{"formula": "ordered Sn0.375Ge0.625", "sg": "Cm, No. 8", "case": "+3% (001) biaxial strain, out-of-plane dimension fixed", "xc": "N12", "electronic DOS in a window of about ±0.2 eV centered on the Fermi energy [states/eV per atom]": 0.073}
{"formula": "Cu3Au-type PdCu3", "xc": "r²SCAN", "electronic DOS in a window of about ±0.2 eV centered on the Fermi energy [states/eV per atom]": 0.365, "average band velocity magnitude at EF [10⁵ m/s]": 7.305}
{"formula": "BaZn", "sg": "Pm-3m, No. 221", "xc": "LDA", "electronic DOS in a window of about ±0.2 eV centered on the Fermi energy [states/eV per atom]": 0.776, "average band velocity magnitude at EF [10⁵ m/s]": 6.028}
{"formula": "Rh3Ir", "sg": "Pm-3m, No. 221", "case": "uniaxial strain ε = -3% along [001]", "xc": "r²SCAN", "electronic DOS in a window of about ±0.2 eV centered on the Fermi energy [states/eV per atom]": 1.208, "average band velocity magnitude at EF [10⁵ m/s]": 5.301, "strain energy per atom [meV/atom]": 14.51, "longitudinal stress in uniaxial tension (+) or compression (−) [GPa]": -11.01}
{"formula": "PtCu3", "sg": "Pm-3m, No. 221", "xc": "r2SCAN+rVV10", "electronic DOS in a window of about ±0.2 eV centered on the Fermi energy [states/eV per atom]": 0.451, "average band velocity magnitude at EF [10⁵ m/s]": 5.933}
{"formula": "CaYPt2", "sg": "P4/mmm, No. 123", "case": "uniaxial strain ε = +1.5% along [001]", "xc": "LDA", "electronic DOS in a window of about ±0.2 eV centered on the Fermi energy [states/eV per atom]": 0.416, "strain energy per atom [meV/atom]": 1.242, "longitudinal stress in uniaxial tension (+) or compression (−) [GPa]": 1.253}
{"formula": "ordered Ta0.5Nb0.5C", "sg": "R3m, No. 160", "xc": "HSE06", "electronic DOS in a window of about ±0.2 eV centered on the Fermi energy [states/eV per atom]": 0.049}
{"formula": "AgPt", "sg": "P4/nmm, No. 129", "case": "lattice parameters set to RuPt values", "xc": "PBEsol", "electronic DOS in a window of about ±0.2 eV centered on the Fermi energy [states/eV per atom]": 0.779, "average band velocity magnitude at EF [10⁵ m/s]": 4.537, "Drude plasma energy ħω_p averaged over directions [eV]": 6.572, "ωp (basal plane) [eV]": 7.305, "orientationally averaged ρλ figure of merit [10⁻¹⁶ Ω m²]": 7.480, "basal-plane ρλ [10⁻¹⁶ Ω m²]": 5.975}
{"formula": "hcp Rh", "sg": "P63/mmc", "case": "at 4 GPa", "xc": "r²SCAN", "electronic DOS in a window of about ±0.2 eV centered on the Fermi energy [states/eV per atom]": 1.600, "Drude plasma energy ħω_p averaged over directions [eV]": 8.572, "ωp (basal plane) [eV]": 8.038, "ħω_p,c [eV]": 9.552, "orientationally averaged ρλ figure of merit [10⁻¹⁶ Ω m²]": 3.657, "basal-plane ρλ [10⁻¹⁶ Ω m²]": 4.490, "observed": "Rh (Fm-3m): product of resistivity and mean free path = 4.5 10⁻¹⁶ Ω m² (film, by Fuchs' model, Fuchs-Sondheimer fit of resistivity against thickness); Rh (Fm-3m) at ambient pressure: plasma energy = 5.19 eV (from infrared Drude fit, optical), plasma energy = 4.16 eV (from infrared Drude fit, optical)"}
{"formula": "L12 TaRh3", "sg": "Pm-3m, No. 221", "xc": "PBEsol", "electronic DOS in a window of about ±0.2 eV centered on the Fermi energy [states/eV per atom]": 0.529, "average band velocity magnitude at EF [10⁵ m/s]": 5.295}
{"formula": "CaAuZn2Pb", "sg": "I4mm, No. 107", "xc": "HSE12s", "electronic DOS in a window of about ±0.2 eV centered on the Fermi energy [states/eV per atom]": 0.395}
{"formula": "hcp Zn", "sg": "P63/mmc", "case": "started as Cmcm", "xc": "r²SCAN", "electronic DOS in a window of about ±0.2 eV centered on the Fermi energy [states/eV per atom]": 0.173, "average band velocity magnitude at EF [10⁵ m/s]": 15.17, "Drude plasma energy ħω_p averaged over directions [eV]": 9.296, "ωp (basal plane) [eV]": 8.611, "ħω_p,c [eV]": 10.53, "orientationally averaged ρλ figure of merit [10⁻¹⁶ Ω m²]": 9.233, "observed": "plasma energy = 10 eV"}